First-principles data

- hexagonal CrSi$_{2}$, (0001)-oriented surface, 4.2 Å thick: HSE06 (remark: doubtful) computed band gap 0.00 eV; vs lab value: bulk CrSi2 (P6222): band gap = 0.3 eV (approximate value)
- Hf3TaNb2N6 in P3m1: r2SCAN density of states within about 0.4 eV of the Fermi level 0.288 states/eV per atom
- orthorhombic IrPtGe$_{2}$ in Pmc2$_{1}$: PBE energy of formation -0.43 eV/atom
- MnFe2 in P-3m1: SevenNet-l3i5 (machine-learned potential) bulk modulus 185 GPa
- TaAl3, (100) film, about 8 Å thick, with In for the outermost Al: PBEsol density of states within about 0.2 eV of the Fermi level 0.609 states/eV per atom
- hexagonal TaMoS$_{4}$ in P$\bar{6}$m2, iodine-for-sulfur substitution (I$_\text{S}$) (next to 3 Ta), sublattice concentration 1/16: SCAN density of states within about 0.4 eV of the Fermi level 0.233 states/eV per atom
- romarchite (SnO), free-standing 2D crystal, 3-layer-thick film: vdW-DF-cx electron affinity 3.92 eV; vs lab value: SnO (P4/nmm): electron affinity = 3.8 eV (printed film about 4 nm thick, UPS)
- orthorhombic Fe$_{3}$Co$_{4}$Ni$_{5}$ in Pmmm, gallium-for-nickel substitution (Ga$_\text{Ni}$) (site 3 of 3), Ga doping level: 20%: PBE lattice constant a 3.467 Å, lattice constant b 3.643 Å, lattice constant c 10.77 Å, mean distance from the doped site to its 12 nearest neighbours 2.561 Å, change in volume per atom 2.000 %
- monoclinic Zr$_{6}$CN$_{5}$ in C2/m, (100)-oriented surface, 9.7 Å thick: LDA surface energy 2.93 J/m2
- tetragonal Cr$_{3}$MnGaAl in P4mm, (110)-oriented surface, 8.2 Å thick: LDA (remark: doubtful: it includes the strain energy of another functional's geometry) surface energy 2.49 J/m2
- orthorhombic perovskite BaTiO$_{3}$: HSE06 computed widest gap near the Fermi level 3.846 eV, computed gap between filled and empty levels 3.846 eV; vs lab value: BaTiO3 (perovskite, P4mm): band gap = 3.3 eV (approximate)
- rhombohedral BiSbSeTe$_{2}$ in R3m: PET-OMAD-S+D3(BJ) (machine-learned potential) shear modulus (Hill average) 21.67 GPa, Young's modulus (Hill average) 56.24 GPa, elastic constant C11 74.96 GPa, elastic constant C12 24.78 GPa, elastic constant C13 38.30 GPa, elastic constant C33 63.49 GPa
- monoclinic VSnSe$_{4}$ in P2/m, free-standing 2D crystal, 1-layer-thick film: PBE+D3(BJ) work function 5.42 eV
- orthorhombic ZrTe$_{5}$ in Cmcm, free-standing 2D crystal, 2-layer-thick film: PBE+D3(BJ) (remark: doubtful: the k-points may have missed a band edge, or a crossing of bands) ionization energy 4.43 eV
- trigonal Cd$_{2}$HgS$_{3}$ in P3m1, neutral sulfur vacancy defect (Vac$_\text{S}$) (site 1 of 6), cell size N$_{atoms}$ = 36: PBE+D4 computed widest gap near the Fermi level 0.939 eV, computed gap between filled and empty levels 0.939 eV
- vacancy-ordered double perovskite Rb2TiCl6 in Fm-3m, Sb substituting for Ti, 1 in 4: WC computed widest gap near the Fermi level 1.191 eV, computed gap between filled and empty levels 0.191 eV
- cubic Fe in Fm$\bar{3}$m: EAM (force field) volume 12.2 Å³/atom; vs lab value: volume = 11.58 Å³/atom (diffraction)
- cubic Pd$_{3}$Au in Fm$\bar{3}$m: PET-MAD-S 1.6 (machine-learned potential) energy of formation 0.01 eV/atom
- trigonal SrBi$_{2}$O$_{6}$ in P$\bar{3}$1m, (11$\bar{2}$0)-oriented surface, 8.4 Å thick: LDA computed band gap 0.63 eV; vs lab value: bulk SrBi2O6 (P-31m): optical gap = 2.0 eV (diffuse reflectance)
- monoclinic Sn$_{4}$SeTe$_{3}$ in C2/m, aluminum-for-tin substitution (Al$_\text{Sn}$) (next to 2 Se and 4 Te), Al doping level: 6.25%: PBEsol mean distance from the doped site to its 6 nearest neighbours 2.867 Å
- orthorhombic Sc$_{3}$InAlN$_{5}$ in Imm2: PET-OMat-S (machine-learned potential) energy of formation -1.29 eV/atom
- monoclinic Sc$_{2}$InAlGaN$_{5}$ in C2/m: PBEsol mean distance from Al to its 6 nearest neighbours 2.107 Å, mean distance from Ga to its 6 nearest neighbours 2.144 Å
- trigonal WMoS$_{2}$Te$_{2}$ in P3m1: rVV10 lattice constant a 3.400 Å, lattice constant c 13.23 Å
- In2PSb in P3m1: PET-OMAD-S (machine-learned potential) shear modulus (Hill average) 21.10 GPa, Young's modulus (Hill average) 55.50 GPa, elastic constant C11 78.02 GPa, elastic constant C12 38.44 GPa, elastic constant C13 29.87 GPa, elastic constant C33 98.87 GPa
- trigonal Si$_{3}$CGe$_{2}$ in P3m1: r2SCAN density of states within about 0.4 eV of the Fermi level 0.113 states/eV per atom
- wurtzite MgTe, (10$\bar{1}$0)-oriented surface, 15.8 Å thick: r2SCAN mean distance to the nearest neighbour 2.754 Å, distance between the film's outermost nuclei 13.64 Å, shortest distance between two atoms 2.664 Å
- Nb3WS4Te4 in R3m: r²SCAN+D3(BJ)-ATM (remark: doubtful) density of states within about 0.4 eV of the Fermi level 0.511 states/eV per atom
- monoclinic Ta$_{2}$NbC$_{3}$ in C2/m: PBEsol energy of formation -0.67 eV/atom
- YScCo4B4 in P4/mmm, La substituting for Y, 1 in 4: r²SCAN+SOC density of states within about 0.4 eV of the Fermi level 0.404 states/eV per atom
- rhombohedral YScO$_{3}$ in R3c, (11$\bar{2}$0)-oriented surface, 11.1 Å thick: SevenNet-l3i5 (machine-learned potential) surface energy 1.19 J/m2
- rock salt SrSe, arsenic-for-selenium substitution (As$_\text{Se}$), sublattice concentration 1/16: r2SCAN net spin moment of the cell 0.999 μB, largest spin moment on one atom 0.304 μB
- cubic Laves phase YRh$_{2}$, lanthanum-for-yttrium substitution (La$_\text{Y}$), La doping level: 12.5%: r2SCAN lattice constant a 7.526 Å, mean distance from the doped site to its 16 nearest neighbours 3.181 Å, change in volume per atom 0.889 %